- BaZn2CTe (space group #156): PET-MAD-S 1.6 (machine-learned potential) bulk modulus 56 GPa
- Al3PAs2 (space group #156): PBE+D3(BJ) bulk modulus 77 GPa
- InCuGa2O4 (space group P-6m2): r2SCAN bulk modulus 163 GPa
- ordered LiCl0.25I0.75 (space group #156): LDA bulk modulus 17 GPa
- BaCdC2O6 (space group #166): MACE-MPA-0 (machine-learned potential) bulk modulus 65 GPa
- wurtzite InN (space group #186): PBEsol bulk modulus 135 GPa [measured: bulk modulus = 140 GPa (wurtzite, 300 K, adiabatic, derived from measured elastic constants)]
- GeSSe (space group P-3m1): LDA bulk modulus 43 GPa
- Sc2GaN3 (space group #71): PET-MAD-S 1.6 (machine-learned potential) bulk modulus 208 GPa
- SnTiO3 (space group #221), fixed SnZrO3 cell: MACE-MPA-0 (machine-learned potential) bulk modulus 82 GPa [measured: SnTiO3 (R-3): bulk modulus = 23 GPa (synchrotron powder diffraction in a diamond anvil cell to 19 GPa)]
- ordered In0.5Ga0.5Te (space group #187): PBE+D3(BJ) bulk modulus 24 GPa
- R8 Si (space group R-3): EDIP (force field) (remark: doubtful: it relaxed to a cell whose proportions differ from the given one's by over 8%) bulk modulus 101 GPa [measured: bulk modulus = 108 GPa (Si-XII (r8), pressure derivative fixed at 5, compression)]
- diamond-cubic Ge (space group Fd-3m): r2SCAN bulk modulus 73 GPa [measured: bulk modulus = 75 GPa (4-coordinated)]
- L12 PtPd3 (space group #221), fixed MnPd3 cell: PBE bulk modulus 207 GPa
- Ag5CuSn2 (space group #25): MACE-MPA-0 (machine-learned potential) bulk modulus 68 GPa
- Cd2Zn4S3Te3 (space group Cm): MACE-MPA-0 (machine-learned potential) bulk modulus 45 GPa
- GaBN2 (space group #187): LDA bulk modulus 113 GPa
- CoNi2Cu (space group #156): MACE-MPA-0 (machine-learned potential) bulk modulus 178 GPa
- GeC3O8 (space group #5): MACE-MPA-0+D3(BJ) (machine-learned potential) bulk modulus 83 GPa
- Al2BAs3 (space group #156): CHGNet 0.3.0 (machine-learned potential) bulk modulus 63 GPa
- HfNbN2 (space group P-6m2): PBE bulk modulus 282 GPa
- α-cristobalite GeO2 (space group #92): PBE bulk modulus 17 GPa [measured: GeO2 (rutile, P42/mnm): bulk modulus = 258 GPa (K' assumed 7)]
- TaMoN2 (space group #164): MACE-MPA-0 (machine-learned potential) bulk modulus 378 GPa
- rock-salt LiBr: PBEsol bulk modulus 29 GPa [measured: bulk modulus = 24.3 GPa (isothermal, static compression)]
- Ga3Al3PAs5 (space group #156), fixed In3Al3PAs5 cell: PET-OMat-S+D3(BJ) (machine-learned potential) bulk modulus 40 GPa
- PtPdCo2Si4 (space group #6): PET-OMat-S (machine-learned potential) bulk modulus 175 GPa
- RuPt2Ni3Si3 (space group #38): SevenNet-l3i5 (machine-learned potential) bulk modulus 230 GPa
- TiSiO4 (space group #65): LDA bulk modulus 277 GPa
- RuCoAl2 (space group #123): PBEsol bulk modulus 204 GPa
- Cs2AgYI6 (space group #225): SevenNet-l3i5 (machine-learned potential) bulk modulus 18 GPa
- AuAsO2 (space group #166): PET-OMat-S (machine-learned potential) bulk modulus 104 GPa
- ordered Sn0.25Ge0.375Si0.375 (space group #156): PET-OMAD-S (machine-learned potential) bulk modulus 62 GPa
- BiAl3O6 (space group #6): SevenNet-l3i5 (machine-learned potential) bulk modulus 72 GPa